{"formula": "tetragonal EuCo₄C₄", "sg": "No. 137", "xc": "PBE+U", "maximum atom-resolved spin moment [Bohr magnetons]": 6.620}
{"formula": "Sc2V", "sg": "P-6m2", "xc": "DFT-PBE", "magnetic moment [μ_B/atom]": 0.25}
{"formula": "orthorhombic ordered PbZr₀.₅Ti₀.₅O₃", "sg": "No. 25", "case": "(010)-plane biaxial strain: +2.4%, cell clamped out of plane", "xc": "DFT (LDA)", "direction-averaged hole mass mh (harmonic mean) [m_e]": 0.513, "strain energy [meV/atom]": 12.27, "direction-averaged in-plane stress σip (positive for tension) [GPa]": 5.762}
{"formula": "monoclinic Mo₆C₅", "sg": "No. 12", "xc": "DFT-r2SCAN", "calculated bandgap energy [eV]": 0.00}
{"formula": "InBCO", "case": "nanosheet", "xc": "DFT-PBEsol", "remark": "doubtful", "valence band maximum below the vacuum level [eV]": 7.36}
{"formula": "orthorhombic Hf₂ZrTaO₈", "sg": "No. 25", "case": "under biaxial strain of -0.5% in the (001) plane", "xc": "revTPSS", "remark": "doubtful", "D(E) averaged from about 0.4 eV below to about 0.4 eV above EF [states/eV per atom]": 0.289}
{"formula": "rhombohedral ordered Al₀.₅In₀.₅GaO₃", "sg": "No. 146", "xc": "DFT-PBEsol", "remark": "doubtful", "direction-averaged hole mass mh (harmonic mean) [m_e]": 1.592}
{"formula": "monoclinic AgInCuSn", "sg": "No. 6", "case": "under biaxial strain of -1.2% in the (001) plane", "xc": "DFT (LDA)", "volume [A^3/atom]": 18.7}
{"formula": "rock-salt sodium hydride", "measured": "volume 14.53 Å³/atom (diffraction)", "xc": "DFT (LDA)", "volume [A^3/atom]": 12.9}
{"formula": "hexagonal ordered W₀.₅Mo₀.₅Te₂", "sg": "No. 187", "xc": "rev-vdW-DF2", "density [g/cm^3]": 8.603, "mean distance to the closest neighbouring atom [Å]": 2.734, "lattice constant a [Å]": 3.535, "c-axis lattice parameter [Å]": 14.09, "average nearest-neighbor distance at the 3-coordinate Te site [Å]": 2.734}
{"formula": "tetragonal niobium(V) oxide", "sg": "No. 139", "measured": "Nb2O5 (phase not stated): formation enthalpy -1900.8 kJ/mol (298 K)", "xc": "DFT (LDA)", "formation energy from the elements [eV per atom]": -2.82}
{"formula": "GeSb₂S₄", "case": "nanosheet", "xc": "rev-vdW-DF2", "remark": "doubtful", "CBM depth below vacuum [eV]": 5.15}
{"formula": "monoclinic Cd₄Fe₆MoO₁₆", "sg": "No. 5", "xc": "DFT-r2SCAN", "maximum atom-resolved spin moment [Bohr magnetons]": 4.000}
{"formula": "tetragonal chromium tantalate", "sg": "No. 109", "xc": "DFT-r2SCAN", "magnetic moment [μ_B/atom]": 0.50}
{"formula": "CdHg2SeTe2", "sg": "P3m1", "case": "+5.4% shear strain between [1-100] and [11-20]", "xc": "Stillinger-Weber (force field)", "lowest q = 0 optical phonon frequency ν_opt (minus sign if imaginary) [cm-1]": 33.76}
{"formula": "PdNiTe4", "sg": "P2/m", "xc": "MS2", "remark": "doubtful: it includes the strain energy of another functional's geometry", "formation energy from the elements [eV per atom]": -0.34}
{"formula": "VCoSi", "sg": "Pnma", "xc": "DFT-PBE", "formation energy from the elements [eV per atom]": -0.60}
{"formula": "hexagonal Ba₂Hf₂Bi₃Br₃", "sg": "No. 187", "xc": "PET-OMat-S (machine-learned potential)", "lowest q = 0 optical phonon frequency ν_opt (minus sign if imaginary) [cm-1]": -34.89}
{"formula": "trigonal Rb₂CuSbCl₆", "sg": "No. 164", "xc": "DFT-PBEsol", "volume [A^3/atom]": 27.0}
{"formula": "orthorhombic ordered Sn₀.₅Ge₀.₂₅Si₀.₂₅O₂", "sg": "No. 47", "xc": "DFT-PBE", "formation energy from the elements [eV per atom]": -1.77}
{"formula": "rhombohedral BiSbS₃", "sg": "No. 160", "xc": "DFT (LDA)", "Hill shear modulus [GPa]": 30.73, "Young's modulus (Voigt–Reuss–Hill average) [GPa]": 75.94, "elastic constant C11 [GPa]": 110.8, "elastic constant C12 [GPa]": 32.07, "elastic constant C13 [GPa]": 29.02, "elastic constant C33 [GPa]": 54.67}
{"formula": "orthorhombic ordered Sn₀.₅Ge₀.₅", "sg": "No. 44", "xc": "GFN1-xTB (tight binding)", "volume [A^3/atom]": 28.3}
{"formula": "rhombohedral LiMoSO", "sg": "No. 160", "xc": "DFT-PBEsol", "volume [A^3/atom]": 11.8}
{"formula": "trigonal In₂GaN₂Sb", "sg": "No. 156", "xc": "DFT-PBEsol", "formation energy from the elements [eV per atom]": -0.06}
{"formula": "Pb3Zn3TeS2Se3", "sg": "P31m", "xc": "DFT-PBE", "remark": "doubtful", "εs": 12.3}
{"formula": "cubic Pt₂BeGe", "sg": "No. 225", "xc": "optB88-vdW", "D(E) averaged from about 0.2 eV below to about 0.2 eV above EF [states/eV per atom]": 0.540, "mean Fermi velocity ⟨vF⟩ [10⁵ m/s]": 5.881}
{"formula": "monoclinic ordered In₀.₇₅Al₀.₂₅N", "sg": "No. 6", "case": "lattice fixed to that of In₃GaN₄", "xc": "DFT-r2SCAN", "mean distance to the closest neighbouring atom [Å]": 2.036, "average nearest-neighbor distance at the 4-coordinate Al site [Å]": 1.959}
{"formula": "Cd2ZnTe3", "sg": "P3m1", "xc": "bond-order (force field)", "volume [A^3/atom]": 31.8}
{"formula": "tetragonal ordered Hf₀.₅Ti₀.₅N", "sg": "No. 123", "case": "+1.6% [110] uniaxial strain, lateral dimensions fixed", "xc": "DFT-r2SCAN", "remark": "without LO-TO splitting", "ω_max(Γ) [cm-1]": 565}
{"formula": "rhombohedral AlBAs₂", "sg": "No. 160", "case": "+2.4% axial strain in the [11̄00] direction", "xc": "PET-MAD-S 1.6 (machine-learned potential)", "strain energy [meV/atom]": 4.676, "uniaxial stress (tension positive) [GPa]": 3.372}
{"formula": "rhombohedral B₄AlNP₄", "sg": "No. 160", "xc": "DFT-PBEsol", "εs": 9.7}
{"formula": "hexagonal TaMo₃S₈", "sg": "No. 187", "case": "under biaxial strain of -0.5% in the (0001) plane", "xc": "r2SCAN+D3(BJ)", "volume [A^3/atom]": 18.1}